Calculated properties

Within DFT-r2SCAN, η2-AlCu is found to have a minimum Cu–neighbor distance d_min of 2.384 angstrom.

SrHg2As2 in P-3m1 was studied in SCAN, where its density of states within about 0.2 eV of the Fermi energy equals 0.065 states/eV per atom.

Within rev-vdW-DF2, MoReS2Se2 in P-6m2 ((0001) biaxial strain, ε = +0.5%) is found to have a mean atomic volume of 18.8 Å^3/atom.

Within BLYP, Fe3NiN in Pm-3m (uniaxial strain ε = +1.5% along [110]) (remark: doubtful: it includes the strain energy of another functional's geometry) is found to have a strain energy Es of -4.103 meV per atom.

Ag2SnCl6 in P4/mnc was studied in rSCAN, where its orientationally averaged effective hole mass (harmonic average) equals 2.513 m_0.

A 2D sheet of BAs was studied in PBEsol+D3(BJ) (remark: without LO-TO splitting), where its highest Γ-point phonon frequency equals 842 cm⁻¹.

Within DFT (LDA), La3FeAl2O9 in Cmmm ((001) biaxial strain, ε = +3%) is found to have a net magnetization of 0.27 μB/atom.

InGa4AlN6 in Cm was studied in PET-OMat-S (machine-learned potential), where its modulus of rigidity (Hill average) equals 96.08 GPa and its Young's modulus (Voigt–Reuss–Hill average) equals 240.2 GPa.

Cs2LiInF6 in Fm-3m was studied in DFT-PBE, where its mean atomic volume equals 17.4 Å^3/atom.

SrTi2Si2 in P4mm was studied in PET-OMat-S (machine-learned potential), where its E_f equals -0.18 eV/atom.

Within DFT-PBE, VCd2Ge in P4/mmm is found to have a density of states within about 0.2 eV of the Fermi energy of 0.936 states/eV per atom, a mean Fermi speed of 3.319 10⁵ m/s, a spin polarization near EF of 60.09 % and a largest on-site spin moment of 2.076 μB.

AgBiPCl in Pm (pressure: 1.5 GPa) was studied in LAK, where its density of states within about 0.2 eV of the Fermi energy equals 0.195 states/eV per atom.

Within r2SCAN+SOC, Al4P2AsSb in R3m is found to have a calculated bandgap of 0.41 eV.

When NaBiO3 (R-3) is measured, the volume is 14.31 Å³/atom (diffraction). Within DFT-r2SCAN, ilmenite-type NaBiO3 is found to have a mean atomic volume of 14.3 Å^3/atom.

TiNbO4 in I-4m2 (pressure: 2.5 GPa) was studied in DFT-PBEsol, where its lattice parameter along the a axis equals 3.899 angstrom, its lattice parameter c equals 9.408 angstrom, its density equals 4.755 g cm⁻³, its average nearest-neighbor distance equals 1.980 angstrom, its shortest O–neighbor distance in the first coordination shell equals 1.979 angstrom and its first-shell O bond distance (max.) equals 2.010 angstrom.

AlB3N2As2 in R3m was studied in GFN1-xTB (tight binding), where its mean atomic volume equals 11.1 Å^3/atom.

In the lab, InSe (rhombohedral, R3m) shows a formation enthalpy of -118 kJ/mol (298 K). InSe in Pnnm (relaxed from the Pnnm structure) was studied in MACE-MPA-0 (machine-learned potential) (remark: doubtful: it relaxed to a cell whose proportions differ from the given one's by over 8%), where its E_f equals -0.48 eV/atom.

Zn5S3Se2 in R3m was studied in DFT-PBEsol, where its me* equals 0.14 m_0.

Within DFT-PBE, a sheet of Ba3SnO4 (remark: doubtful) is found to have an E_vac − E_VBM of 3.39 eV.

Ru3Al in Fm-3m (pressure: 12 GPa) was studied in DFT (LDA), where its net magnetization equals 0.00 μB/atom.

A 2D sheet of InSbSeTe2 (same cell size and shape as BiSbSeTe2) was studied in DFT-HSE06 (remark: doubtful), where its E_vac − E_VBM equals 4.97 eV.

WGeSiO6 in P2 was studied in DFT-PBE, where its mean atomic volume equals 16.5 Å^3/atom.

Within DFT-PBEsol, BaLaCo2O6 in P4/mmm (+2% biaxial strain in the (001) plane) (remark: doubtful) is found to have a largest on-site spin moment of 1.712 μB.

TaSbV2O10 in Pm was studied in DFT-HSE06, where its calculated minimum direct band gap equals 3.101 eV.

Within optB88-vdW, infinite-layer SrFeO2 (magnetic moments reversed on every other (100) plane) is found to have a net magnetization of 0.00 μB/atom.

When unstrained BN (F-43m) is measured, the volume is 5.91 Å³/atom (diffraction). Within rev-vdW-DF2, BN in Fmm2 (uniaxial strain ε = +2.4% along [100]) is found to have a mean atomic volume of 9.1 Å^3/atom.

Within GW (G0W0@PBE), Pb2HfTiO6 in P4mm is found to have a calculated bandgap of 3.57 eV.

Within DFT-r2SCAN, WMoS2Te2 in Cm (under biaxial strain of +1.5% in the (100) plane, other dimensions fixed) is found to have a me* of 0.56 m_0.

Within DFT-PBE, Si7Ge in P-43m is found to have a density of 2.686 g cm⁻³, an average nearest-neighbor distance of 2.377 angstrom, a lattice parameter along the a axis of 5.501 angstrom and an avg. NN distance at the Ge site (4 neighbors) of 2.410 angstrom.

HfMoN2 in Imm2 (uniaxial strain ε = -0.5% along [100]) was studied in DFT-PBE, where its calculated bandgap equals 0.00 eV.

Within DFT-r2SCAN, In2AlGaP2As2 in Fmm2 (remark: doubtful: it includes the strain energy of another functional's geometry) is found to have an E_f of -0.46 eV/atom.

Ga2SeS in P63mc ((0001) biaxial strain, ε = -1%) was studied in r2SCAN+D4, where its orientationally averaged effective hole mass (harmonic average) equals 0.427 m_0, its strain energy Es equals 2.092 meV per atom and its mean biaxial stress (tension positive) equals -1.494 GPa.